- CaGeTe2 (space group R-3m): HSE06 calculated E_g^dir 2.088 eV
- ordered GaP0.25As0.75 (space group #38): r2SCAN formation energy from the elements -0.47 eV per atom
- kesterite CZTSe, at 3 GPa: GW (G0W0 from r2SCAN) calculated E_g^dir 0.370 eV; vs experiment: Cu2ZnSnSe4 (kesterite, I-4) at ambient pressure: band gap 1.0 eV (approximate value)
- Br6 Pd1 Tl2 (space group #225): r2SCAN (remark: doubtful) hole effective mass (harmonic mean over directions) 1.173 m_e
- silicon (space group #11): LAK calculated band gap E_g 0.77 eV; vs experiment: Si (Fd-3m): band gap 1.17 eV (indirect)
- ordered CoGeS0.5Te1.5 (space group #160), on the lattice of Sn2Ge2STe3: PBEsol (remark: without LO-TO splitting) highest-frequency Γ mode without LO–TO splitting 208 cm^-1
- W2SiGe (space group Pmmm): PET-OMAD-S (machine-learned potential) Voigt–Reuss–Hill shear modulus 69.13 GPa, aggregate Young's modulus Y (VRH) 187.2 GPa, Poisson's ratio (Voigt–Reuss–Hill average) 0.354, longitudinal sound speed in the polycrystalline material 4.831 km/s, transverse wave speed c_T in a polycrystalline solid 2.295 km/s, θ_D from the mean sound velocity 312.9 K
- chalcostibite copper antimony disulfide: HSE06 volume 21.0 Å^3/atom; vs experiment: volume 20.70 Å³/atom (diffraction)
- ordered Rb0.5K0.5PF4 (space group #5): PBEsol θ_D from the mean sound velocity 168.9 K
- Ca1 Cr1 Mn1 P2 (space group #119), +3% biaxial strain in the (100) plane: BLYP total magnetic moment per atom 0.61 μ_B/atom
- CoAuSn2 (space group P-3m1): HSE06 calculated band gap E_g 0.00 eV
- lanthanum orthoantimonate (space group #88): rMS-RPBEl calculated band gap E_g 2.97 eV
- FeB (space group Cmcm), +4.5% shear strain between [100] and [001]: LDA near-Fermi-level density of states (DOS, window half-width ≈ 0.2 eV) 0.816 states/eV per atom, mean Fermi speed 2.705 10⁵ m/s, degree of spin polarisation around E_F -46.41 %, largest single-site spin moment (m_max) 1.393 μB, E_strain 11.42 meV atom⁻¹, tangential stress 10.71 GPa; vs experiment: unstrained FeB (Pnma): ordered moment 1.1 μB (for Fe, 4 K, magnetisation)
- Nb1 P2 Zr1 (space group #160): SCAN formation energy from the elements -1.19 eV per atom
- Na4BaAs2 (space group R-3m): PET-OMat-S+D3(BJ) (machine-learned potential) volume 26.1 Å^3/atom
- Al2 As1 In1 P2 (space group #44): PBEsol (remark: without LO-TO splitting) highest-frequency Γ mode without LO–TO splitting 429 cm^-1
- Cl6 In1 Pb1 Sc1 (space group #149): LDA (remark: doubtful: it relaxed to a cell whose proportions differ from the given one's by over 8%) calculated band gap E_g 2.43 eV
- Ga1 In2 Te3 (space group #164), +2% biaxial strain in the (0001) plane: HSE06 near-Fermi-level density of states (DOS, window half-width ≈ 0.2 eV) 0.419 states/eV per atom
- Al3 Ru2 Zn1 (space group #65): LDA (remark: doubtful: it includes the strain energy of another functional's geometry) formation energy from the elements -0.52 eV per atom
- Al2 As1 Ga1 P2 (space group #156), at 2 GPa: evGW@r2SCAN calculated E_g^dir 3.037 eV
- Bi1 Ni1 Sc2 (space group #38): HSE06 calculated band gap E_g 0.00 eV
- As2 Nb1 Sn2 Ti1 (space group #99): HSE06 calculated band gap E_g 0.00 eV
- zinc blende mercury selenide (space group #216), -3% biaxial strain in the (111) plane: PBEsol lowest zone-center optical phonon frequency (negative if imaginary) 129.5 cm^-1
- Bi1 Ge2 Sb1 Se5 (space group #8), -1% uniaxial strain along [100]: PBEsol lowest zone-center optical phonon frequency (negative if imaginary) -44.09 cm^-1
- Hf1 In4 V2 (space group #139): MS-PBEl formation energy from the elements 0.06 eV per atom
- BaSr4N2S2 (space group C2/m): HSE06 hole effective mass (harmonic mean over directions) 1.802 m_e, Voigt–Reuss–Hill shear modulus 25.01 GPa, aggregate Young's modulus Y (VRH) 64.32 GPa, highest Γ-point phonon frequency of the simulation cell 382.1 cm^-1, mixing energy relative to Sr5N2S2 and Ba5N2S2 in the C2/m structure 6.419 meV atom⁻¹, Poisson's ratio (Voigt–Reuss–Hill average) 0.286
- Al3 Ga2 In1 Sb6 (space group #156), at 2 GPa: HSE06 lowest zone-center optical phonon frequency (negative if imaginary) 29.58 cm^-1
- Mg1 Na1 O2 Rb1 (space group #15): r2SCAN+D3(BJ) formation energy from the elements -1.98 eV per atom
- chalcopyrite silver aluminium sulfide, +2% uniaxial strain along [001], other dimensions held: HSE06 calculated E_g^dir 3.114 eV; vs experiment: unstrained AgAlS2 (chalcopyrite, I-42d): band gap 3.13 eV
- aluminum tantalate (space group #12): r2SCAN (remark: without LO-TO splitting) highest-frequency Γ mode without LO–TO splitting 954 cm^-1
- As1 Cu1 K1 Na1 (space group #40): PET-OMat-S (machine-learned potential) transverse wave speed c_T in a polycrystalline solid 1.737 km/s, θ_D from the mean sound velocity 197.8 K
- Ir1 Pt1 Rh2 (space group #119): HSEsol (remark: without LO-TO splitting) highest-frequency Γ mode without LO–TO splitting 237 cm^-1